Simulation summary

compound  symmetry  case  theory  remark  result  observed
P2O2S  P-3m1  -  LAK  -  average DOS within approximately ±0.2 eV of the Fermi level 0.153 states/eV per atom  -
CsRbThGeS4  P2/m  -  MACE-MPA-0 (machine-learned potential)  -  bulk elastic modulus 37 GPa  -
Ta2NbRuN4  Pmm2  -  DFT-PBEsol  -  heat of formation -0.82 eV per atom  -
Y2SSe2  Immm  -  DFT-PBEsol  -  computed smallest valence-to-conduction band gap at the same k-point 1.388 eV  -
HfTi2Fe6Sn3 intermetallic  Immm  -  DFT-r2SCAN  -  cell volume per atom 13.8 Å3/atom  -
Sn4SSeTe2  R-3m  same cell size and shape as Pb4SSeTe2  v2-sregTM  doubtful: the gap is so narrow that the bands may be crossed or inverted  computed energy gap 0.04 eV  -
LuMoO4Br  P-1  -  PET-OMAD-S (machine-learned potential)  without LO-TO splitting  highest Γ-point phonon frequency 913 1/cm  -
Ag2Ga3 intermetallic  P-3m1  -  DFT-HSE06  -  lowest optical phonon frequency at Γ (imaginary shown as negative) 47.11 1/cm  -
niobium titanium carbide NbTi3C4  Pmmm  -  vdW-DF2  -  average DOS within approximately ±0.2 eV of the Fermi level 0.276 states/eV per atom  -
Cu3TaSe3Te  R3m  -  DFT-PBEsol  -  cell volume per atom 22.7 Å3/atom  -
Hf2Te5Se  Pm  -  r2SCAN+D3(BJ)  -  computed energy gap 0.00 eV  -
3R-silver gallium oxide  -  uniaxial strain ε = +2% along [11-20]  PET-OMAD-S (machine-learned potential)  without LO-TO splitting  highest Γ-point phonon frequency 636 1/cm  unstrained AgGaO2 (3-layer polytype, R-3m): highest zone-centre phonon 674 cm⁻¹ (powder, Raman)
Ir2RhAl3  Cmmm  -2% biaxial strain in the (001) plane  DFT (LDA)  doubtful: the average over energy may be far from the value at the Fermi level itself, and can even change the other way  average DOS within approximately ±0.2 eV of the Fermi level 0.291 states/eV per atom  -
lutetium bismuth vanadium oxide LuBiV2O8  I-4m2  -  MVS  -  hole conductivity effective mass (directional harmonic mean) 1.321 mₑ  -
Ti2WAl5 intermetallic  Pmm2  -  DFT-HSE06  without LO-TO splitting  highest Γ-point phonon frequency 369 1/cm  -
IrAu3 intermetallic  I4/mmm  -  LDA+SOC  -  average DOS within approximately ±0.2 eV of the Fermi level 0.874 states/eV per atom; average v_F 2.254 10⁵ m/s  -
MgSiN2 (magnesium silicon nitride)  R-3m  same cell size and shape as MgCN2  DFT-HSE06  -  mean NN distance 1.665 angstrom; mean Si-site bond distance (CN = 2) 1.533 angstrom  -
Ti2Cu2C  R-3m  -  MACE-MPA-0 (machine-learned potential)  -  cell volume per atom 13.2 Å3/atom  -
beta-V2O5  P21/m  -1.2% biaxial strain in the (001) plane  SCAN+rVV10  -  cell volume per atom 11.0 Å3/atom  unstrained V2O5 (Pmmn): volume 12.80 Å³/atom (292 K, diffraction)
strontium indium arsenide SrInAs  P3m1  -  DFT-r2SCAN  -  cell volume per atom 30.2 Å3/atom  -
hafnium ruthenium silicide HfRu2Si2  I4/mmm  -  DFT (LDA)  -  average DOS within approximately ±0.2 eV of the Fermi level 0.364 states/eV per atom  -
yttrium scandium indium nitride YSc3In2N6  P3m1  biaxially strained by +3% in the (10-10) plane  DFT-r2SCAN  -  cell volume per atom 12.9 Å3/atom  -
Sc3SbSe2Te4  R3m  -  HSE06+D3(BJ)  -  effective mass of electrons 0.57 mₑ  -
scandium tin telluride ScSnTe  P4/nmm  biaxially strained by -1% in the (001) plane  DFT-HSE06  -  computed energy gap 0.00 eV  -